Simulation summary

Task: estimate the r2SCANh result for monoclinic Sr<sub>2</sub>ZrTiO<sub>6</sub> [Pm, No. 6].
Answer: calculated smallest valence-to-conduction band gap at the same k-point 5.293 eV

Q: What does hybrid DFT (HSE06) give for half-Heusler TaIrGe (+1% (110) biaxial strain)?
A: The calculated smallest valence-to-conduction band gap at the same k-point is 2.329 eV.

Task: estimate the HSEsol result for rhombohedral Ba<sub>2</sub>AuO<sub>2</sub>Cl [R-3m, No. 166].
Answer: calculated smallest valence-to-conduction band gap at the same k-point 3.465 eV

Q: What does HISS give for rhombohedral CsClF<sub>6</sub> [R-3m, No. 166] (under uniaxial strain of -1% in the [11-20] direction)?
A: The calculated smallest valence-to-conduction band gap at the same k-point is 5.274 eV, the strain energy is 0.099 meV per atom and the axial stress under uniaxial loading (tensile positive) is -0.084 GPa.

Q: What does HSE03 give for rhombohedral InAl<sub>6</sub>Sb<sub>7</sub> [R3m, No. 160]?
A: The calculated smallest valence-to-conduction band gap at the same k-point is 1.352 eV.

Q: What does DD-RSH-CAM give for Rb2KI3 [P-3m1]?
A: The calculated smallest valence-to-conduction band gap at the same k-point is 6.408 eV.

Q: What does hybrid DFT (HSE06) give for KZnSH [R-3m]?
A: The calculated smallest valence-to-conduction band gap at the same k-point is 3.640 eV and the harmonic mean of the directional hole effective masses is 0.849 m_e.

Q: What does TPSSh give for CuAu-ordered CuInS2 [P-4m2] (+3% biaxial strain in the (100) plane)?
A: The calculated smallest valence-to-conduction band gap at the same k-point is 0.592 eV, the strain energy is 12.78 meV per atom and the direction-averaged in-plane stress σ<sub>ip</sub> (positive for tension) is 3.500 GPa.
In experiments on unstrained CuInS2 (I-42d), the band gap is 1.56 eV (powder, optical transmission).

Q: What does hybrid DFT (HSE06) give for Mg2YNbO6 [R3]?
A: The calculated smallest valence-to-conduction band gap at the same k-point is 5.443 eV.

Q: What does DFT (r2SCAN) give for orthorhombic Be<sub>2</sub>PN<sub>3</sub> [Cmc2<sub>1</sub>, No. 36] (under 2.5 GPa pressure)?
A: The calculated smallest valence-to-conduction band gap at the same k-point is 5.702 eV.

Q: What does PBE0+SOC give for tetragonal HgPbS<sub>2</sub> [P-4m2, No. 115] (under 0.5 GPa pressure)?
A: The calculated smallest valence-to-conduction band gap at the same k-point is 2.193 eV.

Task: estimate the mBJ result for hexagonal KClF<sub>2</sub> [P6<sub>3</sub>/mmc, No. 194].
Answer: calculated smallest valence-to-conduction band gap at the same k-point 5.821 eV

Q: What does hybrid DFT (HSE06) give for tetragonal Rb<sub>5</sub>AuI<sub>4</sub> [I4/mmm, No. 139] (+0.5% (001) biaxial strain)?
A: The calculated smallest valence-to-conduction band gap at the same k-point is 3.526 eV.

Task: estimate the hybrid DFT (HSE06) result for rhombohedral NaScBi<sub>2</sub>O<sub>6</sub> [R3, No. 146] (-1.5% (0001) biaxial strain).
Answer: calculated smallest valence-to-conduction band gap at the same k-point 1.913 eV

Task: estimate the DFT (LDA) result for rhombohedral ZrSi<sub>3</sub>Ge<sub>4</sub> [R3m, No. 160] (remark: doubtful: the gap is so narrow that the bands may be crossed or inverted).
Answer: calculated smallest valence-to-conduction band gap at the same k-point 0.496 eV

Q: What does hybrid DFT (HSE06) give for anticotunnite lithium oxide (under uniaxial strain of +0.8% in the [100] direction)?
A: The calculated smallest valence-to-conduction band gap at the same k-point is 7.542 eV, the strain energy is 0.212 meV per atom and the axial stress under uniaxial loading (tensile positive) is 1.451 GPa.